compound, symmetry, system, method, remark, result, expt.
TlNiAlF6, P312, "+3.6% (0001) biaxial strain, out-of-plane dimension fixed", mBJ, -, largest local magnetic moment (spin contribution) 1.882 μ_B, -
LaY2RhPd2Al3, Amm2, under uniaxial strain of -3% in the [001] direction, DFT-PBEsol, -, average volume per atom 19.6 Å³/atom, -
La2AlSi, Amm2, -, DFT-r2SCAN, -, calculated energy band gap 0.00 eV, -
MnSO4, C2/c, -, WC, not the ground state; doubtful: it includes the strain energy of another functional's geometry, E_form -1.34 eV per atom, MnSO4 (Cmcm): formation enthalpy -1064 kJ/mol (298 K)
BaAu, Pnma, under uniaxial strain of +0.75% in the [010] direction, DFT (LDA), -, electronic density of states near the Fermi level (within about 0.2 eV) 0.616 states/eV per atom; E_strained − E_unstrained 0.165 meV per atom; uniaxial stress (tension positive) 0.285 GPa, -
ordered SnSe0.75Te0.25, -, "nanosheet, at the lattice parameters of Ge4Se3Te", HSEsol, "doubtful: the cells may differ in a second way, such as a distortion that only some of them made, so their differences needn't come from the stated change", ionization potential (IP) 3.82 eV, -
NaCl-type LaN, -, P = 6 GPa, DFT-HSE06, doubtful: the result may have an error that comes from the set-up or the analysis, calculated lowest direct band-gap energy E_dir 0.558 eV, -
LaZnSb, P63/mmc, -, r2SCAN+SOC, -, electronic density of states near the Fermi level (within about 0.4 eV) 0.465 states/eV per atom, -
ordered Ta1.75Nb0.25Au, I4mm, -, HISS, -, average volume per atom 17.6 Å³/atom, -
TaV2Ti2Si10, I4/mmm, -, MACE-MPA-0 (machine-learned potential), -, softest optical mode frequency at q = 0 (negative if unstable) 72.58 cm⁻¹, -
RuAl4Ni5, P3m1, at the lattice parameters of RuCo4Ni5, AM05, -, net magnetization 0.16 Bohr magnetons per atom, -
BaZrTi2O7, C2, -, SevenNet-0 (machine-learned potential), -, average volume per atom 15.9 Å³/atom, -
La3Cu2Ga4, C2/m, -, DFT-PBEsol, without LO-TO splitting, maximum zone-center phonon frequency (no LO-TO splitting) 203 cm⁻¹, -
C20H14MnO10, P-1, -, rVV10, doubtful, electron band mass 3.66 mₑ, -
MnRuBr6, C2/m, -0.8% biaxial strain in the (010) plane, DFT (LDA), -, electronic density of states near the Fermi level (within about 0.2 eV) 0.838 states/eV per atom; spin polarization around the Fermi energy -10.84 %; largest local magnetic moment (spin contribution) 4.100 μ_B, -
fcc Ar, Fm-3m, -, rVV10, -, average volume per atom 34.6 Å³/atom, -
Cd8SeS3Te4, Pm, at 4 GPa, DFT-HSE06, -, a-axis length 7.469 Å; lattice constant b 4.312 Å; length of lattice vector c 14.37 Å; mass per unit volume 5.776 g/cc; mean nearest-neighbour (NN) spacing 2.602 Å; d_min(S–first shell) 2.490 Å, -
MgAl2Nb6C3, Cm, "Cm ordering, 67% unlike pairs", DFT-PBEsol, -, electronic density of states near the Fermi level (within about 0.4 eV) 0.388 states/eV per atom, -
CuAgAl2Te4, C2, -, DFT-PBEsol, -, average volume per atom 28.4 Å³/atom, -
MgTaRuIr, F-43m, -, MACE-MPA-0 (machine-learned potential), -, softest optical mode frequency at q = 0 (negative if unstable) 144.5 cm⁻¹, -
Ca5Se2I6, C2/m, -, r2SCAN+rVV10, -, mean distance between the Ca site and its first-shell neighbors 2.946 Å, -
ZnBi2, P-3m1, -, OFR2, -, calculated energy band gap 0.00 eV, -
Sn2PtS3Se3, P3m1, at 3 GPa, HSE06+D3, -, calculated lowest direct band-gap energy E_dir 1.922 eV, -
BeCu2SiTe4, I-42m, -, MACE-MPA-0 (machine-learned potential), -, elastic stiffness coefficient c44 31.11 GPa; ν_VRH 0.305; polycrystalline longitudinal sound velocity 4.015 km/s; transverse sound velocity v_t of the polycrystalline aggregate 2.124 km/s; Debye characteristic temperature from elastic data 239.4 K, -
Rh5Ge, C2/m, -, DFT-r2SCAN, -, d_min(Ge–first shell) 2.674 Å; maximum first-shell bond length around germanium 2.710 Å, -
Ba4Mg3Cu, P4/mmm, -, DFT-r2SCAN, -, electronic density of states near the Fermi level (within about 0.2 eV) 0.957 states/eV per atom, -
CaB2Se4, Cccm, -, DFT-PBEsol, -, average volume per atom 20.4 Å³/atom, -
C5FeO5, C2/c, at 6 GPa, rVV10, -, electron band mass 5.28 mₑ, -
YTiF6, Fm-3m, -, WC, -, calculated energy band gap 0.00 eV, -
Ba2RhPdSn4, Amm2, "+3% (100) biaxial strain, out-of-plane dimension fixed", DFT-r2SCAN, "doubtful: the k-mesh, or the interpolation on it, may be too coarse", electronic density of states near the Fermi level (within about 0.2 eV) 0.476 states/eV per atom, -
IrPd2NiSi4, Pm, -, DFT (LDA), -, electronic density of states near the Fermi level (within about 0.2 eV) 0.239 states/eV per atom, -
ZrP2O6H2, P-3m1, +1.6% equibiaxial strain in (0001), HSE06+D3, -, average volume per atom 13.0 Å³/atom, unstrained ZrP2O6H2 (P-3m1): volume 12.89 Å³/atom (diffraction)